DFT results

We ran DFT (r2SCAN) on BaGa₄Te₇ in Pmn2₁ and found that its magnetic moment is 0.00 μB/atom.
We ran DFT (r2SCAN) on F₈NOSb in P1 and found that its mass density is 3.37 g/cm³, its energy above the convex hull of competing phases is 7 meV/atom and its E_coh per atom is 3.15 eV atom⁻¹.
We ran linear response in r2SCAN on C₅GeMo₃Zr₃ in R3m and found that its electron-phonon coupling constant λ (r2SCAN) is 2.45.
We ran DFT (r2SCAN) on CaN₅OTa₃(110) in Iba2 and found that its surface energy per unit area is 1.50 J/m2.
When AlBeGaO₄ in Pnma is calculated with DFT (r2SCAN), the shear modulus is 134 GPa and the Young's modulus is 335 GPa.
We ran Boltzmann equation in r2SCAN+rVV10 on CsMnBi in P4/nmm (temperature: 300) and found that its average frequency-normalised phonon linewidth at room temperature (Boltzmann transport, r2SCAN) is 1.27 % and its coherence fraction κ_C/(κ_P + κ_C) at room temperature from r2SCAN BTE calculations is 1.75 %.
When TiTaVO6 in I41md (temperature: 300) is calculated with r2SCAN+U, the four-phonon scattering fraction for heat-carrying modes at room temperature from the Boltzmann transport equation with r2SCAN+U is 20.0 % and the mean free path at which the normalized cumulative κ_ph reaches 0.5 at room temperature in r²SCAN+U BTE calculations is 32.5 nm.
When NiPbTi(001) in P4̄m2 (no spin) is calculated with DFT (PBEsol), the surface energy per unit area is 1.69 J/m2.
When K2Ba6Cd7Sn9Ge30 in R3 (temperature: 300) is calculated with Boltzmann equation in r2SCAN+rVV10, the Tr(κ_L)/3 at room temperature from DFT (r2SCAN) and the Boltzmann transport equation is 0.57 W/m-K, the lowest directional κ_L at room temperature (r2SCAN, phonon BTE) is 0.52 W/m-K, the κ_L,max/κ_L,min at room temperature (r2SCAN, BTE) is 1.13, the mean fractional phonon linewidth ⟨Γ/ω⟩ at room temperature from vdW-corrected r²SCAN is 2.2 % and the relative coherence contribution to the lattice thermal conductivity at room temperature (dispersion-corrected r2SCAN) is 32 %.
When C₄CaLa in P4/mmm is calculated with DFT (r2SCAN), the mass density is 3.79 g/cm³, the energy above the convex hull of competing phases is 85 meV/atom, the E_coh per atom is 6.28 eV atom⁻¹ and the DOS(E_F) is 0.24 per eV per atom.
When Sr2Hf2Ta3Fe4Sb5S2 in I-4m2 is calculated with DFT (r2SCAN), the magnetic moment is 0.00 μB/atom.
We ran hybrid DFT (HSE06) on VF2 in Pa-3 and found that its calculated smallest direct gap is 3.99 eV.
When hexagonal NiSe in P63/mmc is calculated with DFT (r2SCAN), the V/N is 16.2 A^3/atom. In the lab, it shows a volume of 15.55 Å³/atom (diffraction).
We ran r2SCAN+rVV10 on O₄SeSi in Pna2₁ and found that its magnetic moment is 0.00 μB/atom.
We ran DFT (r2SCAN) on O₇Sn₃Zn in Pmn2₁ and found that its shear modulus is 75 GPa and its Young's modulus is 199 GPa.
When CLiSi(0001) in P3̄m1 is calculated with DFT (r2SCAN), the surface energy per unit area is 0.25 J/m2.